DFT results

* RuCo2Al3 (P4/mmm): HSE06 volume per atom 11.9 Å³/atom
* 2H-TaSe₂: LDA volume per atom 20.8 Å³/atom; vs experiment: volume = 21.58 Å³/atom (diffraction)